First-principles data

Compound  Space group  Case  Functional  Remark  Result  experiment
rhombohedral FeCo  #166  in the FePt lattice  DFT-PBEsol  -  average distance from each atom to its closest neighbor 2.661 Å; Co-site bond length averaged over the 12 nearest neighbours 2.674 Å  -
hexagonal Ru₃Ni  #194  under 8 GPa  DFT-PBEsol  doubtful  DOS near E_F (about ±0.2 eV) 1.203 states/eV per atom  -
monoclinic C₆H₃Cl₃  #15  -  HSE06+D3  -  a 9.570 Å; b lattice parameter 11.29 Å; lattice parameter c 7.228 Å; ρ 1.648 g/cm3; average distance from each atom to its closest neighbor 1.315 Å; conventional unit cell angle β 110.6 degrees  -
orthorhombic In₄SeS  #38  (001)-plane biaxial strain: +1.5%, cell clamped out of plane  DFT-HSE06  -  DOS near E_F (about ±0.2 eV) 0.175 states/eV per atom; energy relative to the unstrained structure 3.065 meV per atom; average of the two in-plane principal stresses (tension taken as positive) 1.191 GPa  -
tetragonal Ta₂Ru₄CuNi  #123  -  DFT-PBEsol  -  formation enthalpy -0.2 eV/atom  -
trigonal BaRh₂O₆  #162  -  SevenNet-0 (machine-learned potential)  -  Hill shear modulus 20.22 GPa; Young's modulus (Voigt–Reuss–Hill average) 56.11 GPa; second-order elastic constant C11 119.6 GPa; second-order elastic constant C12 87.47 GPa; second-order elastic constant C13 60.78 GPa; second-order elastic constant C33 101.1 GPa  -
rhombohedral LiIrGe₂O₆  #146  -  DFT-HSE06  -  second-order elastic constant C33 296.4 GPa; second-order elastic constant C44 85.05 GPa; Voigt-Reuss-Hill Poisson ratio ν_VRH 0.297; polycrystalline longitudinal elastic wave velocity v_l 6.407 km s⁻¹; v_t (polycrystal) 3.444 km s⁻¹; Debye temperature (elastic) 540.1 K  -
cubic methane  #217  under 1 GPa  rVV10  without LO-TO splitting  highest-frequency Γ mode without LO–TO splitting 3079 cm^-1  -
trigonal Nb₆PdGa  #143  -  MACE-MPA-0 (machine-learned potential)  -  bulk modulus B 146 GPa  -
VCuTe2  P21/m  -  DFT-r2SCAN  -  V-site bond length averaged over the 9 nearest neighbours 2.941 Å  -
orthorhombic SrPd₅Ga₂  #71  (100) plane strained biaxially by +2.4%  r2SCAN+D3(BJ)  -  DOS near E_F (about ±0.2 eV) 0.302 states/eV per atom  -
TaNb4MoC3  Cm  -  SevenNet-0 (machine-learned potential)  -  lowest zone-center optical phonon frequency (negative if imaginary) 104.9 cm^-1  -
orthorhombic Ba₂Pd₃P₃  #71  -  DFT-HSE06  -  DOS near E_F (about ±0.4 eV) 0.253 states/eV per atom  -
tetragonal Pt₃AuPd₂Cu₆  #107  (100) plane strained biaxially by -1.5%  DFT-r2SCAN  doubtful: the average over energy may be far from the value at the Fermi level itself, and can even change the other way  DOS near E_F (about ±0.4 eV) 0.694 states/eV per atom  -
HfTiNi2Si2  R3m  -  MACE-MPA-0+D3(BJ) (machine-learned potential)  -  second-order elastic constant C44 74.97 GPa; Voigt-Reuss-Hill Poisson ratio ν_VRH 0.298; polycrystalline longitudinal elastic wave velocity v_l 6.037 km s⁻¹; v_t (polycrystal) 3.235 km s⁻¹; Debye temperature (elastic) 438.6 K  -
orthorhombic Fe₅CoAl₂  #55  in the Fe₅CoGa₂ lattice  DFT-PBEsol  -  reflectance at 589 nm 65.61 %; refractive index at a wavelength of 589 nm 2.591; k (589 nm) 4.152; refractive index at a wavelength of 193 nm 1.526; k (193 nm) 1.895  -
HgBiAsSe  R3m  on the lattice of HgInAsSe  DFT-r2SCAN  -  DOS near E_F (about ±0.2 eV) 0.164 states/eV per atom; Fermi velocity averaged over the Fermi surface 3.112 10⁵ m/s  -
rhombohedral In₄BaAs₂  #166  in the Li₄BaAs₂ lattice  DFT-PBEsol  -  calculated energy band gap 0.0 eV  -
trigonal V₂MoS₄Se₂  #156  -  OFR2  -  DOS near E_F (about ±0.2 eV) 0.284 states/eV per atom; spin polarization P close to the Fermi level -47.25 %; highest spin magnetic moment among all atomic sites 0.911 μ_B  -
rhombohedral Sc₂MnZrO₆  #146  -  BEEF-vdW  -  net spin moment 0.5 μB/atom  -
tetragonal NiGe₂SeTe₂  #139  -  DFT-r2SCAN  not the ground state; doubtful  calculated energy band gap 0.0 eV  -
rhombohedral tungsten disulphide  #166  -  rVV10  -  V/N 19 Å³/atom  WS2 (R3m): volume = 17.74 Å³/atom (diffraction)
tetragonal CdHfF₆  #123  (001) plane strained biaxially by -0.75%  DFT-r2SCAN  -  energy relative to the unstrained structure 2.102 meV per atom; average of the two in-plane principal stresses (tension taken as positive) -1.824 GPa  -
ZrC12  Fm-3m  on the lattice of ZrB12  TM  -  DOS near E_F (about ±0.4 eV) 0.489 states/eV per atom  -